Calculated properties

Crystal	Symmetry	System	Method	Remark	Result	measured
NbW₂CN₂	P6̄m2	-	r²SCAN	-	density of electronic states g(E) within roughly 0.4 eV on either side of the Fermi level 0.252 states/eV per atom	-
HfWFe₄	P6₃mc	-	GGA-PBEsol	doubtful	heat of formation -0.2 eV atom⁻¹	-
MnNbO4	I-4m2	(100) surface, 5.9 Å film	GGA-PBE	-	surface energy γ 0.5 J m⁻²	-
PbCdSeTe	R3m	(112̄0)-oriented surface, 4.4 Å thick	HSE06	-	calculated Eg^dir 2.883 eV	-
W3Au5	Im-3m	-	r²SCAN	-	cell volume per atom 17 Å3/atom	-
WMoS2Se2	P3m1	neutral Se interstitial, 24-atom cell, from the pure elements	PBE+D3(BJ)	-	defect formation enthalpy ΔHf 3.1 eV	-
tetragonal MgH₂	-	-	PBE+D4	-	calculated bandgap energy 3.8 eV	-
GeBi₂Te₄	R3̄m	atomically thin sheet, number of layers: 2	rVV10	-	cleavage energy 0.4 J m⁻²	-
HfSiC2	P3m1	-	HSE06@PBE	-	calculated bandgap energy 1.9 eV	-
LiAgGa₂Te₄	I4̄	substitutional K on the Ag site (KAg), 1 out of 4	r²SCAN	-	ΔE_sub -0.7 eV	-
BiTeI	P3m1	atomically thin sheet, thickness 1 layer	HSEsol	-	calculated bandgap energy 2.2 eV	bulk BiTeI (P3m1): optical gap 0.46 eV (E parallel to c, possibly direct transition)
W2CO	P3m1	(11-20) surface, 8.8 Å film	r²SCAN	doubtful: it includes the strain energy of another functional's geometry	surface energy γ 0.6 J m⁻²	-
GaAlS₃	Cm	-	GGA-PBEsol	-	heat of formation -0.8 eV atom⁻¹	-
spinel ZnGa2O4	Fd-3m	-	r2SCAN+D3(BJ)	-	cell volume per atom 10 Å3/atom	-
MgZnO₂	R3̄m	(112̄0)-oriented surface, 7.6 Å thick	PBE0@PBE	-	conduction band minimum below the vacuum level 3.3 eV	-
IrPt4	I4/m	-	GGA-PBE	-	density of electronic states g(E) within roughly 0.2 eV on either side of the Fermi level 1.633 states/eV per atom	-
TaNbAsP	Imm2	-	r²SCAN	-	heat of formation -0.9 eV atom⁻¹	-
Sc4COCl4	-	sheet	PW91	-	density of electronic states g(E) within roughly 0.4 eV on either side of the Fermi level 0.270 states/eV per atom	-
LaTi₂BiO₆	R32	substitutional N on the O site (NO) (3-fold site), 1 out of 18	r²SCAN	-	ΔE_sub 2.2 eV	-
C14 ScMn2	P63/mmc	(10-10) surface, 4.2 Å film	GGA-PBEsol	doubtful	density of electronic states g(E) within roughly 0.2 eV on either side of the Fermi level 1.244 states/eV per atom	-
1T-HfS2	P-3m1	sheet, 2 layers	PET-OMat-S+D3(BJ) (machine-learned potential)	-	cleavage energy 0.4 J m⁻²	-
Mn₃Ir	P6₃/mmc	(0001)-oriented surface, 7.9 Å thick	GGA-PBE	doubtful	density of electronic states g(E) within roughly 0.2 eV on either side of the Fermi level 1.127 states/eV per atom	-
rock-salt SrO	Fm-3m	(001) surface, 15.6 Å film	LAK	-	ionization energy 3.9 eV	-
Mg₃H₂Cl₄	I4/mmm	-	GGA-PBEsol	-	frequency of the lowest Γ-point optical mode (negative values denote imaginary frequencies) 46.51 cm-1; orientationally averaged electronic relative permittivity εr,∞ 2.784; n_avg (long-wavelength limit, mean over directions) 1.669; signed birefringence (nε − nω) -0.060	-
BaIn2Al2	Imm2	Si substituting for Al (4-fold site), 25% Si	LDA (VWN)	-	density of electronic states g(E) within roughly 0.4 eV on either side of the Fermi level 0.325 states/eV per atom	-
LaYAl2O6	P4/mmm	-	LDA	doubtful: it includes the strain energy of another functional's geometry	enthalpy of mixing ΔH_mix from the Pm3̄m end members LaAlO₃ and YAlO₃ 6.314 meV/atom	-
B₃N₂P	P3m1	neutral B vacancy defect (VB) (next to 3 N), 24-atom supercell, elemental reference states	GGA-PBEsol	-	defect formation enthalpy ΔHf 2.9 eV	-
layered LiCoO2	R-3m	-	PBE+U	-	cell volume per atom 8 Å3/atom	volume 8.06 Å³/atom (diffraction)
NbNiSi	F4̄3m	(110)-oriented surface, 9.8 Å thick	PBE+rVV10L	-	work function Φ 4.6 eV	-
gamma-GaSe	-	-	PBE+D3(BJ)	-	cell volume per atom 25 Å3/atom	GaSe (P63/mmc): volume 24.13 Å³/atom (diffraction)
Nb₃Cr₃Ga₂	R32	-	PET-OMat-S (machine-learned potential)	-	polycrystalline shear modulus in the Voigt-Reuss-Hill approximation 61.00 GPa; Hill-averaged Young's modulus 162.7 GPa; highest phonon frequency at q = 0 for the cell used in the calculation 242.5 cm-1; enthalpy of mixing ΔH_mix from the Pm3̄n end members Cr₃Ga and Nb₃Ga 53.62 meV/atom	-
HfZr₄O₁₀	I4/m	-	GGA-PBEsol	-	cell volume per atom 11 Å3/atom	-